First-principles data

BaScSiF (P4/nmm) | LDA | average volume per atom 23.4 Å³ per atom
IrFeHf2 (P4/mmm, no. 123) | GGA-PBEsol (remark: without LO-TO splitting) | ω_max(Γ) 177 1/cm
MgCd3SeTe3 (P3m1) | SCAN | average volume per atom 33.0 Å³ per atom
Ga4CuPd3La2 (P-4m2, no. 115), -0.8% uniaxial deformation along [100] | GGA-PBEsol | σ (uniaxial, tension positive) -0.721 GPa
PtZrSi (Pnma, no. 62), +1% uniaxial deformation along [001] | PET-OMat-S+D3(BJ) (machine-learned potential) | average volume per atom 16.1 Å³ per atom; vs expt.: unstrained PtZrSi (Pnma): volume = 16.17 Å³/atom (295 K, diffraction)
Ga4Si2TeSe (I-4, no. 82), under 2 GPa pressure | HSE06 | calculated E_gap 1.33 eV
AcLi3Sb2 (P-3m1, no. 164) | HSE06 | calculated E_gap 0.65 eV
W3HfN2 (P4mm, no. 99) | PET-OMat-S (machine-learned potential) | G_Hill 132.3 GPa | isotropic Young's modulus in the Voigt–Reuss–Hill (VRH) scheme 344.3 GPa | C11 416.9 GPa | C12 240.0 GPa | C13 197.8 GPa | C33 491.9 GPa
InPd3Mg4 (P4/mmm, no. 123) | r²SCAN | formation energy -0.58 eV per atom
NiPt4Mn3 (Cmmm, no. 65), +2.4% uniaxial deformation along [100] | PBEsol+DMFT | highest long-lived on-site d-electron moment in the paramagnetic (PM) phase 3.789 μB | largest unscreened (instantaneous) d-shell local moment 3.919 μB
CuBSSe (Cc, no. 9), under 8 GPa pressure | GGA-PBEsol | average volume per atom 14.2 Å³ per atom
NpH3 (P-3m1), +3.6% biaxial strain in the (0001) plane | LDA | average DOS within approximately ±0.4 eV of the Fermi level 1.378 states/eV per atom | energy difference ΔE with respect to the unstrained lattice 16.39 meV per atom | ⟨σ_∥⟩ (tension positive) 7.752 GPa
SnNb4C3 (P6_3/mmc, no. 194) | r²SCAN | formation energy -0.63 eV per atom
ZrSc4O (C2/c, no. 15) | GGA-PBEsol | average volume per atom 19.1 Å³ per atom
BiTlF6 (Fm-3m), -1.2% uniaxial strain along [001] | r²SCAN (remark: doubtful) | hole conductivity effective mass (directional harmonic mean) 0.722 m0
valentinite (antimony trioxide), -0.75% uniaxial deformation along [001] | PET-MAD-S 1.6 (machine-learned potential) | energy difference ΔE with respect to the unstrained lattice 0.286 meV per atom | σ (uniaxial, tension positive) -0.711 GPa
Sr3WO6 (tristrontium tungstate) (Fm-3m, no. 225) | HSE06@PBE | calculated minimum direct energy gap 4.623 eV
PdCo5 (P-3m1, no. 164), constrained to the Ir5Pd lattice | r²SCAN | average DOS within approximately ±0.2 eV of the Fermi level 1.028 states/eV per atom | electron spin polarization in an energy window around E_F -70.32 % | maximum atom-resolved spin moment 2.104 μB
Ni3Ge (P6_3/mmc, no. 194) | HSE06 | average volume per atom 11.0 Å³ per atom
Ga4BP4Sb (R3m, no. 160) | MACE-MPA-0 (machine-learned potential) | average volume per atom 20.4 Å³ per atom
GaCo2Ir2Mn2Si (P-4m2, no. 115) | HSE06 | average DOS within approximately ±0.2 eV of the Fermi level 0.288 states/eV per atom | electron spin polarization in an energy window around E_F -5.74 % | maximum atom-resolved spin moment 3.889 μB
Sc6CoNi (Pmmm), +2.4% uniaxial strain along [010] | GGA-PBEsol | average volume per atom 19.6 Å³ per atom
AgCuNi8 (P4/m, no. 83), constrained to the Pt8CuAg lattice | HSE06 | net magnetization 0.79 μB/atom
C2N2S3 (Pnma, no. 62), under 2 GPa pressure | HSE06+D3 | d_max from S to its first coordination shell 2.044 Å | (V − V_0)/V_0 -14.60 %